ZrTa63N64 (Fm-3m) (spin-unpolarized) was studied in r2SCAN, where its energy of formation equals -1.00 eV per atom.
Gd2PI2 (P-3m1) was studied in r2SCAN+rVV10, where its energy of formation equals -1.73 eV per atom.
normal spinel magnesium orthostannate (Fd-3m) was studied in HSE06, where its energy of formation equals -2.30 eV per atom.
Within HSE06, Tm2CuGe2O8 (Cm) is found to have an energy of formation of -2.42 eV per atom.
La7CrNb24O72 (P1) was studied in r2SCAN, where its energy of formation equals -3.06 eV per atom.
Ag2AuBr6 (P2_1/c) was studied in r2SCAN+rVV10, where its energy of formation equals -0.28 eV per atom.
Ni3Sn-type ZrNi3 was studied in r2SCAN, where its energy of formation equals -0.44 eV per atom.
Within r2SCAN, HfNb2Mo (F-43m) is found to have an energy of formation of 0.04 eV per atom.
Within r2SCAN, NbPt3 (Pmmn) is found to have an energy of formation of -0.73 eV per atom.
Y6GaTe2S3 (C2/m) was studied in r2SCAN+rVV10, where its energy of formation equals -1.80 eV per atom.
Ho3ZnN (Pnma) was studied in r2SCAN, where its energy of formation equals -1.01 eV per atom.
Within HSE06, calcium zirconium borate (R-3) is found to have an energy of formation of -3.05 eV per atom.
Cr2NbO8 (C2/m) was studied in r2SCAN+rVV10, where its energy of formation equals -2.11 eV per atom.
Within r2SCAN, W3Al (Pm-3n) is found to have an energy of formation of -0.08 eV per atom.
YIn2Te4 (R-3m) was studied in rev-vdW-DF2, where its energy of formation equals -0.63 eV per atom.
Lu2Mn12P7 (P-6) was studied in r2SCAN, where its energy of formation equals -0.75 eV per atom.
Within r2SCAN, alpha-uranium disilicide is found to have an energy of formation of -0.42 eV per atom. When USi2 (I41/amd) is measured, the formation enthalpy is -131 kJ/mol (direct-reaction calorimetry).
Within r2SCAN, KZn4As2P (P4/mmm) is found to have an energy of formation of -0.40 eV per atom.
La3PaO7 (Cmcm) was studied in HSE06, where its energy of formation equals -3.71 eV per atom.
Ba2HoTaO6 (I4/m) was studied in r2SCAN, where its energy of formation equals -3.50 eV per atom.
Within r2SCAN+U, LiFeSi3O8 (P-1) is found to have an energy of formation of -2.74 eV per atom.
Within r2SCAN, Rh4B (P4/mbm) (spin-unpolarized) is found to have an energy of formation of 0.13 eV per atom.
Within r2SCAN, barium zinc fluoride (Cmc2_1) is found to have an energy of formation of -3.41 eV per atom.
CePt4B (P6/mmm) was studied in r2SCAN, where its energy of formation equals -0.85 eV per atom.